Pd2Si [#189], -0.75% uniaxial strain along [11-20]
functional: DFT-r2SCAN
volume per atom: 14.1 Å^3/atom
expt.: unstrained Pd2Si (P-62m): volume 13.94 Å³/atom (diffraction)